1. W2IrCu (space group Cmmm): PBEsol volume 14 Å³/atom
2. moncheite (PtTe2), -2.4% biaxial strain in the (0001) plane: rSCAN volume 26 Å³/atom; vs lab value: unstrained PtTe2 (P-3m1): volume = 24.43 Å³/atom (diffraction)